With GLLB-SC, we obtain for a (110)-oriented surface of CdSnP2 chalcopyrite (4.2-Å-thick slab) a computed energy band gap of 2.5 eV. Experimentally, bulk CdSnP2 (I-42d) has a band gap of 1.23 eV (77 K, direct, A transition, photoluminescence).
With DFT (PBE), we obtain for a (110)-oriented surface of ordered W0.5Mo0.5Si2 (space group P4/mmm, No. 123) (9.0-Å-thick slab) a mean density of states in a window of roughly ±0.2 eV centred on EF of 0.436 states/eV per atom.
With DFT (PBEsol), we obtain for a (001)-oriented surface of niobium nitride (Nb4N5) (space group I4/m, No. 87) (6.4-Å-thick slab) (remark: doubtful: it includes the strain energy of another functional's geometry) a surface energy σ of 1.5 J m-2.
With DFT-LDA, we obtain for a neutral indium vacancy defect in indium gallium phosphide (InGa2P3) (space group I-4m2, No. 119) (supercell of 30 atoms) (remark: doubtful: the moment doesn't fit the electron count, so bands are partly filled on this k-mesh) a total spin moment per cell of 0.754 Bohr magnetons and a largest local spin magnetic moment μ_spin of 0.115 Bohr magnetons.
Calculations on a (11-20)-oriented surface of ordered InP0.5Sb0.5 (space group P3m1, No. 156) (17.8-Å-thick slab) with HSE06+D3(BJ) yield a computed energy band gap of 0.6 eV.
Calculations on a sheet of graphite (C) (space group P63/mmc, No. 194) (2 monolayers) with DFT (PBEsol) (remark: doubtful) yield a work function Φ of 4.4 eV. Experimentally, C (graphene, P63/mmc) has a work function of 4.46 eV (monolayer, threshold X-PEEM).
With DFT (PBE), we obtain for a neutral oxygen vacancy defect (site 2 of 2) in sodium rhenium oxide (Na5ReO6) (space group C2/m, No. 12) (supercell of 36 atoms) a largest displacement magnitude among host-lattice atoms of 0.353 angstrom.
Calculations on lead at the bismuth position in CsBi2 intermetallic (space group Fd-3m, No. 227) (on 1 of 16 sublattice sites) with r2SCAN meta-GGA yield a mean density of states in a window of roughly ±0.4 eV centred on EF of 0.435 states/eV per atom.
With r2SCAN meta-GGA, we obtain for a (10-10)-oriented surface of rhodium boride (RhB) (space group P63/mmc, No. 194) (11.6-Å-thick slab) a work function Φ of 4.4 eV.
Calculations on In4Ga2PNAs4 (space group C222) with PET-MAD-S 1.6 (machine-learned potential) yield a K0 of 69 GPa.
Calculations on a sheet of BiSbSe3 with DFT (PBEsol) yield an electron affinity of 5.2 eV.
With DFT (PBEsol), we obtain for a sheet of Si3H an electron affinity of 3.8 eV.
With DFT-LDA, we obtain for a (001) film of vanadium silicide (VSi2) (~10 Å thick) a lattice parameter along the a axis of 4.477 angstrom, a lattice parameter b of 7.878 angstrom, an average nearest-neighbor distance ⟨dNN⟩ of 2.430 angstrom and a thickness excluding van der Waals radii of 8.485 angstrom.
With r2SCAN meta-GGA, we obtain for hafnium at the titanium position in titanium hydride (TiH) (space group Fm-3m, No. 225) (on 1 of 16 sublattice sites) a lattice parameter along the a axis of 4.203 angstrom, an average bond length at the dopant site (6 nearest neighbors) of 2.154 angstrom and an atomic volume change ΔΩ/Ω0 of 1.694 %.
With DFT (PBE), we obtain for ordered Zn0.25Cd0.75O (space group Pm-3m, No. 221) an average volume per atom of 13 A^3/atom.
With SCAN, we obtain for HfZrCSe (space group R3m, No. 160) (-2.4% biaxial strain in the (0001) plane) a mean density of states in a window of roughly ±0.4 eV centred on EF of 0.285 states/eV per atom.